Relaxed structures from a DFT study of interstitial Cr in PbS (Fm-3m)

They can include metastable forms and reference structures, such as a clean host or a free molecule. Learned potentials proposed many of the starting structures, and made any amorphous part.

A periodic cell (1 Cr, 27 Pb and 27 S atoms, charge +3, net moment 3 μB), relaxed in HSE06:
55
Lattice="8.9129 0 -8.9129 0 8.9129 -8.9129 8.9129 8.9129 0" pbc="T T T"
S 8.89 8.909 -14.851
S 11.804 12.208 -14.935
S 14.603 14.626 -14.605
Cr 13.37 13.02 -13.367
S 12.14 14.627 -12.129
S 9.058 5.923 -11.895
S 11.895 8.843 -11.881
Pb 8.915 8.873 -11.888
S 5.958 9.13 -11.868
S 8.992 11.864 -11.867
S 14.938 12.205 -11.802
Pb 6.131 6.18 -11.697
Pb 11.651 11.594 -11.655
S 11.901 5.916 -9.051
S 11.871 11.854 -8.99
Pb 5.95 2.973 -8.895
S 8.916 2.977 -8.912
Pb 8.914 5.93 -8.913
S 2.976 8.907 -8.936
Pb 5.939 8.876 -8.911
S 8.918 8.896 -8.91
Pb 11.877 8.87 -8.925
S 14.858 8.911 -8.88
Pb 8.91 11.859 -8.915
S 8.914 14.848 -8.911
Pb 11.856 14.878 -8.919
S 5.932 5.921 -8.771
S 5.958 11.863 -8.834
Pb 6.172 11.594 -6.175
S 2.838 6.093 -6.071
Pb 11.693 6.174 -6.133
Pb 8.891 2.974 -5.955
Pb 2.911 8.905 -6.005
S 11.876 9.125 -5.952
S 8.835 11.858 -5.955
Pb 8.91 14.879 -5.971
Pb 5.916 0.02 -5.931
S 5.877 2.898 -5.875
Pb 2.999 2.977 -5.913
Pb 5.937 5.938 -5.939
S 8.77 5.918 -5.927
S 5.942 8.842 -5.932
Pb 8.902 8.871 -5.949
Pb 2.983 0.019 -2.998
S 3.039 2.9 -3.035
Pb 0.019 2.972 -2.966
Pb 5.908 2.982 -3.005
Pb 2.974 5.936 -2.977
S 8.945 8.915 -2.969
Pb 8.915 5.97 -2.947
Pb 5.996 8.903 -2.918
S 6.078 6.097 -2.838
Pb 2.959 2.975 -0.024
Pb 5.966 5.967 -0.001
Pb 8.908 8.912 -0.007

A periodic cell (1 Cr, 27 Pb and 27 S atoms, charge +2, net moment 4 μB), relaxed in HSE06:
55
Lattice="8.9129 0 -8.9129 0 8.9129 -8.9129 8.9129 8.9129 0" pbc="T T T"
S 11.89 12.058 -14.914
S 8.923 8.905 -14.82
S 14.672 14.548 -14.64
Cr 13.257 13.147 -13.236
S 8.999 5.92 -11.865
Pb 8.873 8.876 -11.898
S 14.929 12.064 -11.853
Pb 8.929 14.87 -11.866
S 11.956 14.89 -11.918
S 11.885 8.936 -11.836
S 5.968 9.049 -11.84
S 8.967 11.843 -11.825
Pb 6.126 6.145 -11.702
Pb 11.617 11.61 -11.627
S 11.898 5.924 -8.982
S 11.861 11.847 -8.955
Pb 11.84 14.865 -8.96
S 8.913 2.97 -8.881
Pb 11.863 2.966 -8.922
Pb 8.882 5.921 -8.9
S 2.985 8.891 -8.89
Pb 5.904 8.89 -8.918
S 8.925 8.898 -8.871
Pb 11.839 8.864 -8.91
S 14.87 8.905 -8.874
Pb 17.786 8.894 -8.923
S 5.947 11.88 -8.945
Pb 8.872 11.856 -8.896
Pb 14.85 11.86 -8.919
S 8.927 14.849 -8.895
S 5.953 5.931 -8.808
Pb 6.124 11.651 -6.159
Pb 11.693 6.112 -6.143
Pb 8.898 2.942 -5.966
S 2.875 6.032 -5.963
Pb 2.915 8.892 -5.99
Pb 8.868 8.871 -5.958
Pb 14.814 8.909 -5.956
Pb 8.911 14.841 -5.956
S 5.949 2.822 -5.928
Pb 2.968 2.976 -5.915
Pb 5.902 5.905 -5.933
S 8.818 5.929 -5.918
S 5.95 8.739 -5.903
S 11.889 9.042 -5.926
S 8.953 11.881 -5.915
S 3.035 3.03 -3.021
Pb 5.887 2.978 -3.006
Pb 2.975 5.917 -3.009
Pb 5.942 8.9 -2.966
Pb 11.857 8.875 -2.999
Pb 8.895 11.876 -2.984
S 5.991 6.04 -2.86
S 8.932 8.884 -2.936
Pb 5.927 5.94 -0.02

A periodic cell (1 Cr, 27 Pb and 27 S atoms, charge +1, net moment 5 μB), relaxed in HSE06:
55
Lattice="8.9129 0 -8.9129 0 8.9129 -8.9129 8.9129 8.9129 0" pbc="T T T"
Pb 11.845 8.903 -14.871
Pb 8.895 11.857 -14.862
Pb 17.802 14.845 -14.864
S 8.919 8.897 -14.828
S 11.913 11.932 -14.806
S 14.834 14.8 -14.807
Cr 13.366 13.388 -13.353
S 8.962 5.931 -11.854
Pb 8.891 8.903 -11.895
Pb 14.835 8.911 -11.883
S 8.858 11.856 -11.855
S 14.827 11.936 -11.889
Pb 17.798 11.863 -11.878
S 11.912 14.8 -11.883
S 11.879 8.834 -11.845
S 5.961 8.979 -11.843
Pb 6.127 6.128 -11.678
Pb 11.678 11.691 -11.7
Pb 11.855 2.945 -8.908
S 8.911 2.961 -8.892
Pb 8.893 5.922 -8.912
S 11.879 5.933 -8.948
Pb 14.845 5.938 -8.909
S 2.978 8.897 -8.886
Pb 5.907 8.904 -8.914
S 8.922 8.898 -8.883
Pb 11.852 8.896 -8.922
S 14.867 8.893 -8.887
Pb 17.798 8.9 -8.919
S 5.95 11.855 -8.946
Pb 8.892 11.859 -8.913
S 11.876 11.858 -8.851
Pb 14.838 11.863 -8.92
S 8.914 14.844 -8.891
Pb 11.852 14.845 -8.915
S 5.952 5.931 -8.845
Pb 11.671 6.108 -6.131
Pb 6.106 11.689 -6.127
Pb 8.881 8.895 -5.951
Pb 14.827 8.89 -5.953
S 5.957 2.92 -5.938
Pb 2.967 2.973 -5.925
Pb 5.898 5.907 -5.923
S 8.855 5.933 -5.927
S 2.951 5.974 -5.941
S 5.96 8.834 -5.927
S 11.878 8.971 -5.927
S 8.956 11.859 -5.929
Pb 5.9 2.978 -2.993
Pb 2.968 5.907 -2.993
Pb 8.894 5.938 -2.958
Pb 11.851 8.89 -2.977
S 2.954 2.919 -2.938
S 5.96 5.98 -2.933
S 8.918 8.894 -2.939

A periodic cell (1 Cr, 27 Pb and 27 S atoms), relaxed in HSE06:
55
Lattice="8.9129 0 -8.9129 0 8.9129 -8.9129 8.9129 8.9129 0" pbc="T T T"
Pb 8.883 11.81 -14.895
Pb 14.816 17.732 -14.866
S 8.934 8.89 -14.846
S 12.07 12.017 -14.846
S 14.719 14.665 -14.698
Cr 13.075 13.665 -13.172
S 14.789 12.106 -12.083
S 9.05 5.938 -11.907
Pb 8.887 8.892 -11.921
S 5.997 9.023 -11.903
S 11.922 9.019 -11.866
S 8.907 11.856 -11.871
S 11.971 15.068 -11.805
Pb 11.706 11.721 -11.739
Pb 6.168 6.075 -11.629
S 11.995 5.951 -8.951
S 5.952 11.831 -9.041
S 8.927 2.934 -8.914
Pb 8.876 5.913 -8.926
S 3.007 8.921 -8.892
Pb 5.915 8.892 -8.905
S 8.941 8.883 -8.893
Pb 11.886 8.891 -8.926
S 14.897 8.899 -8.916
Pb 14.88 11.823 -8.898
Pb 2.995 11.874 -8.895
Pb 8.903 11.858 -8.918
S 11.89 11.858 -8.944
Pb 5.946 14.825 -8.892
S 8.985 14.807 -8.914
Pb 11.863 14.811 -8.9
Pb 8.918 17.782 -8.95
S 5.978 5.901 -8.789
Pb 11.562 6.021 -6.204
S 6.045 2.792 -6.054
S 5.969 8.776 -5.958
Pb 2.958 8.888 -5.973
Pb 8.856 8.881 -5.965
S 11.908 8.955 -5.961
Pb 6.038 11.824 -6.029
Pb 8.86 14.81 -5.958
Pb 2.959 2.969 -5.928
Pb 5.881 5.902 -5.912
S 8.775 5.904 -5.906
S 2.899 6.007 -5.903
S 9.046 11.833 -5.941
Pb 5.931 2.986 -2.97
S 2.977 3.08 -2.999
Pb 2.98 5.93 -3.002
Pb 8.88 5.92 -2.999
Pb 5.94 8.903 -2.99
S 8.951 8.916 -2.968
Pb 11.882 8.942 -3.044
Pb 8.891 11.887 -2.995
S 6.01 6.057 -2.877

A periodic cell (1 Cr, 27 Pb and 27 S atoms, net moment 4 μB), relaxed in HSE06:
55
Lattice="8.9129 0 -8.9129 0 8.9129 -8.9129 8.9129 8.9129 0" pbc="T T T"
S 8.939 8.913 -14.826
S 11.919 11.951 -14.829
S 14.868 14.813 -14.819
Cr 13.336 13.472 -13.376
S 8.995 5.933 -11.865
Pb 8.896 8.906 -11.913
S 5.974 9.005 -11.854
S 8.875 11.855 -11.864
Pb 17.802 11.871 -11.884
S 14.836 11.965 -11.917
Pb 8.914 14.851 -11.885
S 11.927 14.852 -11.881
S 11.898 8.875 -11.848
Pb 6.166 6.133 -11.668
Pb 11.697 11.703 -11.704
S 11.92 5.939 -8.98
S 5.956 11.855 -8.958
S 8.914 2.972 -8.897
Pb 11.872 2.96 -8.91
Pb 8.898 5.931 -8.928
S 3.001 8.913 -8.889
Pb 5.907 8.904 -8.928
S 8.94 8.929 -8.88
Pb 11.861 8.898 -8.947
S 14.883 8.907 -8.896
Pb 8.908 11.879 -8.92
S 11.884 11.855 -8.867
Pb 14.854 11.87 -8.926
Pb 11.861 14.845 -8.946
S 8.937 14.852 -8.888
S 5.965 5.932 -8.833
Pb 11.634 6.126 -6.2
Pb 6.102 11.718 -6.114
S 5.971 2.915 -5.959
Pb 8.909 2.954 -5.955
S 2.967 5.995 -5.962
Pb 2.937 8.911 -5.978
Pb 8.874 8.893 -5.96
Pb 14.824 8.881 -5.968
Pb 8.888 14.84 -5.963
Pb 2.982 2.984 -5.926
Pb 5.904 5.905 -5.933
S 8.853 5.938 -5.907
S 5.975 8.849 -5.93
S 11.895 8.99 -5.93
S 8.962 11.856 -5.937
S 2.966 2.942 -2.951
Pb 5.908 2.992 -3.001
Pb 2.985 5.902 -3.014
Pb 5.927 8.912 -2.984
Pb 11.861 8.87 -3.005
S 5.992 6.002 -2.937
S 8.937 8.908 -2.945
Pb 5.935 5.941 -0.011
Pb 8.887 8.895 -0.024

A periodic cell (1 Cr, 27 Pb and 27 S atoms, charge +4, net moment 2 μB), relaxed in DD-RSH-CAM:
55
Lattice="8.9129 0 -8.9129 0 8.9129 -8.9129 8.9129 8.9129 0" pbc="T T T"
S 8.909 8.904 -14.851
S 11.795 12.2 -14.937
S 14.615 14.642 -14.622
Cr 13.36 13.036 -13.366
S 12.117 14.651 -12.113
Pb 8.934 2.989 -11.874
S 9.031 5.953 -11.904
S 11.878 8.848 -11.867
Pb 8.923 8.877 -11.881
S 5.951 9.071 -11.874
S 8.987 11.858 -11.86
Pb 8.912 14.855 -11.867
Pb 14.905 8.918 -11.833
S 14.933 12.174 -11.8
Pb 6.137 6.166 -11.694
Pb 11.639 11.595 -11.64
S 11.91 5.946 -9.037
S 11.864 11.848 -8.989
Pb 5.953 2.989 -8.889
S 8.915 2.951 -8.91
Pb 8.907 5.917 -8.919
Pb 0.005 8.905 -8.91
S 2.978 8.901 -8.919
Pb 5.947 8.877 -8.902
S 8.911 8.885 -8.918
Pb 11.893 8.88 -8.919
S 14.848 8.913 -8.899
Pb 8.913 11.895 -8.915
S 8.919 14.847 -8.915
Pb 5.961 14.86 -8.919
Pb 11.858 14.858 -8.921
S 5.926 5.953 -8.8
S 5.966 11.859 -8.842
Pb 6.178 11.601 -6.178
Pb 11.681 6.164 -6.148
Pb 8.883 2.985 -5.95
S 2.862 6.085 -6.047
Pb 2.924 8.91 -5.992
S 8.84 11.853 -5.964
Pb 8.911 14.864 -5.972
Pb 5.928 0.042 -5.917
S 5.872 2.91 -5.873
Pb 2.995 2.979 -5.925
Pb 5.938 5.931 -5.949
S 8.787 5.947 -5.922
S 5.955 8.84 -5.947
Pb 8.907 8.88 -5.935
S 11.883 9.076 -5.941
Pb 2.999 0.034 -2.988
S 3.04 2.914 -3.039
Pb 5.921 2.977 -2.998
Pb 2.97 5.931 -2.978
S 8.928 8.91 -2.98
S 6.046 6.079 -2.869
Pb 2.963 2.987 -0.026

A periodic cell (1 Cr, 27 Pb and 27 S atoms, charge +3, net moment 3 μB), relaxed in DD-RSH-CAM:
55
Lattice="8.9129 0 -8.9129 0 8.9129 -8.9129 8.9129 8.9129 0" pbc="T T T"
S 11.796 12.21 -14.94
S 8.884 8.911 -14.844
S 14.618 14.635 -14.618
Cr 13.37 13.04 -13.365
S 12.125 14.637 -12.111
S 9.046 5.928 -11.899
Pb 8.912 8.873 -11.885
S 11.896 8.853 -11.886
S 5.966 9.109 -11.86
S 8.988 11.862 -11.861
Pb 8.913 14.874 -11.855
S 14.946 12.209 -11.79
Pb 6.145 6.183 -11.684
Pb 11.641 11.591 -11.645
S 11.905 5.919 -9.041
S 11.865 11.853 -8.987
Pb 5.95 2.973 -8.889
S 8.914 2.978 -8.911
Pb 8.914 5.929 -8.915
S 2.983 8.908 -8.942
Pb 5.941 8.872 -8.916
S 8.916 8.897 -8.91
Pb 11.874 8.871 -8.924
S 14.851 8.915 -8.873
Pb 8.912 11.86 -8.918
S 8.915 14.841 -8.911
Pb 5.971 14.875 -8.914
Pb 11.855 14.872 -8.914
Pb 8.911 17.816 -8.915
S 5.928 5.925 -8.786
S 5.965 11.859 -8.84
Pb 6.18 11.593 -6.182
S 2.852 6.084 -6.057
Pb 11.682 6.175 -6.144
Pb 8.883 2.969 -5.956
Pb 2.906 8.909 -6.007
Pb 8.905 8.869 -5.953
S 11.867 9.106 -5.959
S 8.841 11.856 -5.963
Pb 8.913 14.876 -5.973
Pb 5.912 0.011 -5.919
S 5.875 2.911 -5.875
Pb 2.985 2.976 -5.932
Pb 5.933 5.942 -5.939
S 8.783 5.921 -5.923
S 5.938 8.851 -5.932
Pb 2.996 0.009 -3.003
S 3.039 2.913 -3.04
Pb 0.022 2.974 -2.964
Pb 5.925 2.975 -2.992
Pb 2.976 5.945 -2.982
S 8.952 8.917 -2.975
S 6.064 6.088 -2.854
Pb 5.996 8.912 -2.916
Pb 2.957 2.97 -0.029

A periodic cell (1 Cr, 27 Pb and 27 S atoms, charge +2, net moment 4 μB), relaxed in DD-RSH-CAM:
55
Lattice="8.9129 0 -8.9129 0 8.9129 -8.9129 8.9129 8.9129 0" pbc="T T T"
S 11.877 12.05 -14.915
S 8.919 8.903 -14.82
S 14.704 14.576 -14.671
Cr 13.28 13.167 -13.259
S 8.988 5.923 -11.862
Pb 8.876 8.876 -11.896
Pb 14.855 8.908 -11.877
Pb 8.928 14.869 -11.865
S 11.946 14.886 -11.907
S 11.883 8.921 -11.836
S 5.969 9.039 -11.839
S 8.958 11.842 -11.825
S 14.931 12.057 -11.841
Pb 6.139 6.155 -11.688
Pb 11.617 11.612 -11.63
S 11.896 5.925 -8.972
Pb 11.839 14.863 -8.957
S 8.911 2.969 -8.879
Pb 11.856 2.96 -8.924
Pb 8.882 5.922 -8.902
S 2.984 8.889 -8.889
Pb 5.905 8.887 -8.917
S 8.924 8.898 -8.872
Pb 11.84 8.866 -8.909
S 14.867 8.903 -8.873
Pb 17.786 8.892 -8.922
S 11.859 11.844 -8.947
S 5.949 11.876 -8.934
Pb 8.875 11.857 -8.897
Pb 14.849 11.859 -8.917
S 8.924 14.848 -8.891
S 5.954 5.933 -8.819
Pb 11.679 6.123 -6.154
Pb 6.138 11.64 -6.173
Pb 8.896 2.942 -5.965
S 2.893 6.029 -5.957
Pb 2.916 8.9 -5.987
Pb 8.871 8.871 -5.956
Pb 14.814 8.894 -5.954
Pb 8.9 14.842 -5.956
S 5.94 2.834 -5.919
Pb 2.97 2.982 -5.918
Pb 5.896 5.899 -5.928
S 8.83 5.931 -5.92
S 5.952 8.749 -5.906
S 11.885 9.031 -5.93
S 8.941 11.876 -5.918
S 3.033 3.02 -3.018
Pb 5.889 2.986 -3.009
Pb 2.98 5.918 -3.014
Pb 11.855 8.879 -2.996
Pb 8.898 11.871 -2.977
S 5.986 6.039 -2.876
S 8.928 8.884 -2.937
Pb 5.93 5.941 -0.012

A periodic cell (1 Cr, 27 Pb and 27 S atoms, charge +1, net moment 5 μB), relaxed in DD-RSH-CAM:
55
Lattice="8.9129 0 -8.9129 0 8.9129 -8.9129 8.9129 8.9129 0" pbc="T T T"
Pb 11.855 11.855 -17.823
Pb 11.843 8.901 -14.874
Pb 8.893 11.855 -14.861
Pb 17.803 14.847 -14.863
S 8.919 8.897 -14.829
S 11.893 11.91 -14.826
S 14.855 14.821 -14.824
Cr 13.366 13.382 -13.353
Pb 8.891 8.902 -11.893
Pb 14.837 8.913 -11.882
S 8.864 11.854 -11.851
S 14.849 11.914 -11.867
Pb 17.799 11.863 -11.878
S 11.894 14.822 -11.862
S 8.955 5.934 -11.85
S 11.878 8.836 -11.844
S 5.964 8.974 -11.839
Pb 6.132 6.131 -11.673
Pb 11.673 11.689 -11.697
S 8.912 2.962 -8.891
S 5.957 5.935 -8.853
Pb 8.892 5.926 -8.915
S 11.875 5.936 -8.942
Pb 14.845 5.938 -8.907
S 2.977 8.897 -8.887
Pb 5.91 8.902 -8.914
S 8.922 8.898 -8.883
Pb 11.849 8.897 -8.922
S 14.869 8.893 -8.887
Pb 17.8 8.901 -8.919
S 5.955 11.853 -8.939
Pb 8.893 11.855 -8.913
S 11.873 11.858 -8.858
Pb 14.837 11.863 -8.918
S 8.913 14.844 -8.89
Pb 11.853 14.848 -8.914
Pb 11.667 6.11 -6.136
Pb 6.109 11.686 -6.131
Pb 8.881 8.897 -5.954
Pb 14.829 8.89 -5.952
S 5.949 2.925 -5.929
Pb 2.967 2.976 -5.925
Pb 5.895 5.905 -5.924
S 8.862 5.936 -5.932
S 2.959 5.969 -5.932
S 5.962 8.837 -5.929
S 11.874 8.967 -5.931
S 8.949 11.858 -5.933
Pb 5.898 2.979 -2.994
Pb 2.966 5.905 -2.996
Pb 8.895 5.939 -2.958
Pb 11.851 8.891 -2.974
S 2.963 2.924 -2.946
S 5.952 5.975 -2.941
S 8.919 8.894 -2.938

A periodic cell (1 Cr, 27 Pb and 27 S atoms), relaxed in DD-RSH-CAM:
55
Lattice="8.9129 0 -8.9129 0 8.9129 -8.9129 8.9129 8.9129 0" pbc="T T T"
Pb 11.88 11.872 -17.811
Pb 8.913 11.862 -14.86
Pb 14.822 17.768 -14.859
S 8.912 8.901 -14.843
S 11.969 12.073 -14.792
S 14.856 14.742 -14.833
Cr 13.344 13.691 -13.381
S 14.779 12.099 -11.984
S 9.028 5.907 -11.896
Pb 8.909 8.903 -11.896
S 11.894 8.864 -11.869
S 5.959 9.026 -11.869
S 8.895 11.83 -11.878
Pb 17.802 11.871 -11.872
Pb 8.916 14.846 -11.875
S 11.911 14.826 -11.885
Pb 11.876 17.778 -11.922
Pb 11.742 11.69 -11.734
Pb 6.256 6.146 -11.574
S 11.934 5.91 -9.024
S 5.937 11.833 -8.952
S 8.903 2.969 -8.905
Pb 8.907 5.947 -8.914
S 2.984 8.9 -8.904
Pb 5.922 8.905 -8.912
S 8.928 8.934 -8.895
Pb 11.869 8.9 -8.937
S 14.876 8.904 -8.894
S 11.876 11.825 -8.89
Pb 8.914 11.886 -8.908
Pb 14.866 11.866 -8.919
Pb 5.946 14.835 -8.917
Pb 11.871 14.841 -8.924
S 8.927 14.852 -8.901
Pb 8.903 17.798 -8.925
S 5.927 5.912 -8.811
Pb 11.549 6.125 -6.277
Pb 6.104 11.688 -6.095
S 5.964 2.855 -5.969
S 2.953 6.025 -5.961
Pb 2.941 8.906 -5.975
Pb 2.99 2.984 -5.92
Pb 5.899 5.9 -5.91
S 8.809 5.906 -5.892
S 5.946 8.816 -5.931
Pb 8.886 8.895 -5.946
S 11.883 9.006 -5.944
S 8.952 11.825 -5.938
Pb 8.91 14.827 -5.948
S 2.956 2.916 -2.961
Pb 5.918 2.99 -2.99
Pb 3.008 5.91 -3.019
Pb 5.944 8.914 -2.971
S 5.978 6.035 -2.939
S 8.929 8.901 -2.948

A periodic cell (1 Cr, 27 Pb and 27 S atoms, net moment 4 μB), relaxed in DD-RSH-CAM:
55
Lattice="8.9129 0 -8.9129 0 8.9129 -8.9129 8.9129 8.9129 0" pbc="T T T"
Pb 8.919 11.87 -14.867
S 8.924 8.908 -14.843
S 11.903 11.934 -14.842
S 14.856 14.856 -14.831
Cr 13.361 13.438 -13.372
S 8.989 5.933 -11.88
Pb 8.907 8.902 -11.906
S 11.889 8.874 -11.862
Pb 14.855 8.92 -11.887
S 5.969 8.983 -11.855
S 8.873 11.855 -11.878
S 14.84 11.927 -11.9
Pb 17.81 11.867 -11.879
Pb 8.921 14.857 -11.878
S 11.907 14.854 -11.879
Pb 6.165 6.139 -11.663
Pb 11.7 11.701 -11.703
S 11.899 5.933 -8.976
S 5.95 11.853 -8.951
S 8.915 2.976 -8.914
Pb 8.904 5.929 -8.921
S 2.985 8.907 -8.905
Pb 5.922 8.905 -8.918
S 8.929 8.924 -8.898
Pb 11.872 8.901 -8.934
S 14.875 8.906 -8.898
Pb 2.962 11.867 -8.907
Pb 8.91 11.874 -8.911
S 11.88 11.852 -8.87
Pb 14.862 11.871 -8.932
Pb 5.95 14.854 -8.904
S 8.923 14.859 -8.906
Pb 11.868 14.853 -8.933
S 5.946 5.935 -8.841
Pb 11.652 6.129 -6.173
Pb 6.126 11.701 -6.127
S 2.959 5.981 -5.953
Pb 2.941 8.914 -5.973
Pb 8.89 8.902 -5.954
Pb 14.832 8.877 -5.956
Pb 8.891 14.851 -5.961
Pb 2.992 3 -5.918
S 5.951 2.952 -5.944
Pb 5.901 5.911 -5.915
S 8.849 5.934 -5.928
S 5.966 8.88 -5.937
S 11.882 8.988 -5.948
S 8.958 11.853 -5.947
S 2.965 2.947 -2.962
Pb 5.914 3.003 -2.998
Pb 2.999 5.908 -3.012
S 8.929 8.907 -2.953
Pb 11.869 8.876 -2.993
S 5.968 5.969 -2.945
Pb 8.901 8.898 -0.017

A periodic cell (27 Pb and 27 S atoms), relaxed in HSE06:
54
Lattice="8.9129 0 -8.9129 0 8.9129 -8.9129 8.9129 8.9129 0" pbc="T T T"
S 11.911 11.908 -14.852
Pb 14.835 11.892 -14.852
S 8.944 8.916 -14.834
S 14.863 14.828 -14.827
S 8.946 5.949 -11.865
Pb 11.859 5.939 -11.904
Pb 8.891 8.905 -11.906
S 5.975 8.954 -11.873
S 11.915 8.953 -11.866
Pb 5.935 11.879 -11.879
S 8.931 11.893 -11.865
Pb 11.881 11.875 -11.89
S 14.872 11.921 -11.894
Pb 14.83 14.847 -11.916
S 11.914 14.896 -11.865
Pb 5.935 2.969 -8.902
S 8.926 2.968 -8.902
S 5.981 5.948 -8.89
Pb 8.886 5.939 -8.934
S 11.92 5.952 -8.9
S 2.997 8.929 -8.893
Pb 5.915 8.914 -8.929
S 8.945 8.917 -8.893
Pb 11.861 8.907 -8.935
S 14.889 8.915 -8.903
Pb 2.97 11.878 -8.911
S 5.959 11.886 -8.927
Pb 8.904 11.881 -8.917
S 11.893 11.9 -8.91
S 8.954 14.857 -8.897
Pb 11.858 14.859 -8.928
Pb 8.89 2.964 -5.955
Pb 5.933 5.941 -5.968
Pb 11.883 5.934 -5.959
Pb 2.949 8.905 -5.965
Pb 8.888 8.911 -5.964
Pb 14.831 8.918 -5.959
Pb 8.903 14.843 -5.961
S 5.969 2.946 -5.948
S 8.924 5.95 -5.923
S 2.975 5.965 -5.936
S 5.968 8.887 -5.926
S 11.914 8.941 -5.923
S 8.946 11.89 -5.928
Pb 11.864 11.881 -5.946
S 2.988 3.008 -2.969
Pb 8.884 5.944 -2.989
Pb 5.918 8.902 -2.989
Pb 11.86 8.903 -2.988
Pb 8.899 11.882 -2.987
S 5.98 5.976 -2.948
S 8.944 8.926 -2.942
Pb 5.914 5.935 -0.025
Pb 8.897 8.908 -0.025

A periodic cell (27 Pb and 27 S atoms), relaxed in DD-RSH-CAM:
54
Lattice="8.9129 0 -8.9129 0 8.9129 -8.9129 8.9129 8.9129 0" pbc="T T T"
S 11.892 11.917 -14.855
S 8.925 8.904 -14.842
S 14.842 14.829 -14.834
S 8.934 5.931 -11.875
Pb 11.87 5.941 -11.884
S 5.957 8.948 -11.873
Pb 8.9 8.915 -11.9
S 11.896 8.904 -11.869
Pb 5.939 11.874 -11.884
S 8.918 11.875 -11.883
Pb 11.879 11.883 -11.886
S 14.86 11.921 -11.887
S 11.909 14.846 -11.899
Pb 14.845 14.85 -11.895
S 8.914 2.983 -8.91
S 5.954 5.933 -8.897
Pb 8.904 5.937 -8.922
S 11.896 5.931 -8.922
S 2.988 8.902 -8.902
Pb 5.927 8.913 -8.927
S 8.929 8.916 -8.9
Pb 11.87 8.914 -8.931
S 14.871 8.906 -8.901
S 5.941 11.878 -8.915
Pb 8.913 11.877 -8.917
S 11.886 11.875 -8.912
Pb 14.856 11.882 -8.915
S 8.925 14.861 -8.904
Pb 11.875 14.854 -8.918
Pb 5.944 5.943 -5.957
Pb 2.956 8.905 -5.96
Pb 8.897 8.912 -5.958
Pb 14.839 8.915 -5.956
Pb 8.91 14.853 -5.95
S 5.952 2.943 -5.948
Pb 8.909 2.968 -5.946
S 8.905 5.932 -5.934
Pb 11.881 5.937 -5.947
S 2.965 5.972 -5.95
S 5.957 8.887 -5.934
S 11.896 8.942 -5.931
Pb 5.938 11.884 -5.945
S 8.919 11.877 -5.938
Pb 11.878 11.874 -5.945
S 2.974 2.962 -2.967
Pb 8.903 5.941 -2.98
S 5.963 5.976 -2.955
Pb 5.93 8.904 -2.985
S 8.93 8.903 -2.959
Pb 11.873 8.914 -2.991
Pb 8.911 11.884 -2.972
Pb 2.969 2.971 -0.004
Pb 5.933 5.941 -0.011
Pb 8.898 8.912 -0.015

A periodic cell (1 Cr, 27 Pb and 27 S atoms, charge +2, net moment 4 μB), relaxed in DD-RSH-CAM with forces of up to 0.12 eV/Å left:
55
Lattice="8.9129 0 -8.9129 0 8.9129 -8.9129 8.9129 8.9129 0" pbc="T T T"
S 11.815 12.064 -14.861
Pb 17.779 14.861 -14.898
S 8.93 8.887 -14.836
S 14.821 14.901 -14.794
Cr 13.485 13.164 -13.462
S 12.069 14.57 -12.04
S 9.005 5.932 -11.875
S 11.921 8.755 -11.872
Pb 8.908 8.884 -11.926
S 5.988 9.035 -11.858
S 8.9 11.875 -11.873
S 14.891 12.058 -11.799
Pb 6.136 6.157 -11.681
Pb 11.648 11.64 -11.684
S 11.91 5.928 -8.981
Pb 11.871 8.865 -8.954
S 8.947 2.97 -8.915
Pb 8.924 5.914 -8.945
S 3.012 8.906 -8.911
Pb 5.924 8.879 -8.949
S 8.952 8.899 -8.907
S 14.888 8.885 -8.887
S 6.002 11.836 -8.872
Pb 8.919 11.86 -8.939
S 11.905 11.877 -8.891
Pb 14.853 11.88 -8.918
S 8.931 14.846 -8.901
Pb 11.87 14.848 -8.926
Pb 5.958 14.863 -8.906
S 5.963 5.923 -8.841
Pb 6.216 11.601 -6.223
Pb 11.665 6.13 -6.145
Pb 8.888 2.96 -5.973
S 2.962 6.021 -6.017
Pb 2.919 8.903 -6.001
Pb 8.915 8.871 -5.983
Pb 14.828 8.892 -5.964
S 8.886 11.845 -5.966
Pb 2.991 2.965 -5.947
S 5.886 3.026 -5.879
Pb 5.915 5.915 -5.943
S 8.865 5.924 -5.927
S 5.991 8.917 -5.948
S 11.901 9.021 -5.943
S 3.001 2.832 -2.982
Pb 5.911 2.982 -3.021
Pb 2.976 5.907 -2.999
Pb 8.893 5.943 -2.983
Pb 5.95 8.906 -2.968
S 8.956 8.906 -2.96
Pb 11.872 8.897 -3.015
Pb 8.912 11.861 -2.977
S 6.034 6.034 -2.938
Pb 2.947 2.942 -0.023
Pb 8.909 8.896 -0.035

A periodic cell (1 Cr, 27 Pb and 27 S atoms, charge +2, atomic moments summing to 3.3 μB), relaxed in r2SCAN+rVV10:
55
Lattice="8.9129 0 -8.9129 0 8.9129 -8.9129 8.9129 8.9129 0" pbc="T T T"
Pb 14.872 14.866 -17.817
Pb 17.785 14.861 -14.895
S 8.925 8.896 -14.84
S 11.85 12.068 -14.838
S 14.795 14.849 -14.769
Cr 13.478 13.171 -13.461
S 12.086 14.583 -12.054
S 9.018 5.926 -11.881
S 11.925 8.749 -11.882
Pb 8.912 8.887 -11.919
S 5.983 9.045 -11.858
S 8.88 11.878 -11.883
S 14.863 12.072 -11.835
Pb 6.133 6.149 -11.706
Pb 11.684 11.637 -11.715
S 11.912 5.923 -9
Pb 11.873 8.871 -8.955
Pb 8.931 11.862 -8.951
S 8.943 2.97 -8.914
Pb 8.925 5.92 -8.941
S 3.006 8.905 -8.913
Pb 5.928 8.876 -8.949
S 8.95 8.901 -8.905
S 14.885 8.893 -8.887
S 5.989 11.855 -8.879
S 11.91 11.878 -8.873
Pb 14.855 11.872 -8.918
S 8.931 14.845 -8.903
Pb 11.872 14.845 -8.934
S 5.962 5.923 -8.83
Pb 6.18 11.619 -6.192
Pb 11.69 6.124 -6.141
Pb 2.98 2.98 -5.952
Pb 8.893 2.957 -5.97
S 2.942 6.026 -6.029
Pb 2.924 8.901 -5.998
Pb 8.916 8.865 -5.979
Pb 14.831 8.885 -5.963
S 8.889 11.858 -5.958
S 5.904 3.002 -5.893
Pb 5.908 5.916 -5.934
S 8.847 5.924 -5.929
S 5.975 8.905 -5.935
S 11.893 9.033 -5.942
S 2.979 2.834 -2.963
Pb 5.919 2.99 -3.008
Pb 2.991 5.886 -3.014
Pb 8.912 5.942 -2.981
Pb 5.952 8.909 -2.969
S 8.954 8.907 -2.962
Pb 11.874 8.891 -3.009
Pb 8.914 11.859 -2.973
S 6.049 6.036 -2.924
Pb 2.947 2.94 -0.021
Pb 8.907 8.895 -0.035
